{"formula": "tetragonal niobium oxide arsenate (NbAsO5)", "sg": "P4/nmm", "xc": "DFT-PBEsol", "static dielectric constant": 15.4}
{"formula": "monoclinic hafnium dioxide", "xc": "DFT-PBE", "atomic volume [Å^3/atom]": 11.8, "experiment": "volume 11.53 Å³/atom (diffraction)"}
{"formula": "trigonal Zn3SSe2", "sg": "P3m1", "case": "+1% uniaxial strain along [1-100]", "xc": "GLLB-SC", "electron effective mass m* [m0]": 0.15}
{"formula": "orthorhombic calcium indium oxide Ca2In2O5", "sg": "Ima2", "case": "-0.5% biaxial strain in the (001) plane", "xc": "HSE06@PBE", "theoretical direct band gap [eV]": 2.289}
{"formula": "InB2N3", "sg": "P-6m2", "xc": "r2SCAN+rVV10", "theoretical bandgap [eV]": 0.00}
{"formula": "orthorhombic hafnium titanium sulfide HfTiS4", "sg": "Cmmm", "xc": "DFT-PBE", "atomic volume [Å^3/atom]": 21.4}
{"formula": "rhombohedral scandium indium nitride ScInN2", "sg": "R-3m", "xc": "PBE+D2", "theoretical bandgap [eV]": 1.90}
{"formula": "orthorhombic MoW2S6O3", "sg": "Cmmm", "case": "at 3 GPa", "xc": "DFT-PBE", "atomic volume [Å^3/atom]": 22.5}
{"formula": "hexagonal intermetallic Ni2Pd", "sg": "P-6m2", "xc": "PW91", "DOS near EF (about ±0.2 eV) [states/eV per atom]": 1.955, "spin polarization ratio near the Fermi energy [%]": -79.97, "largest atomic spin magnetic moment [Bohr magnetons]": 0.788}
{"formula": "cubic In4As3P", "sg": "P-43m", "xc": "MACE-MPA-0 (machine-learned potential)", "atomic volume [Å^3/atom]": 28.9}
{"formula": "rhombohedral GaInNAs", "sg": "R3m", "xc": "SevenNet-l3i5 (machine-learned potential)", "bulk modulus K [GPa]": 73}
{"formula": "rhombohedral cadmium mercury telluride Cd4HgTe5", "sg": "R3m", "xc": "DFT-PBEsol", "ΔEf [eV/atom]": -0.33}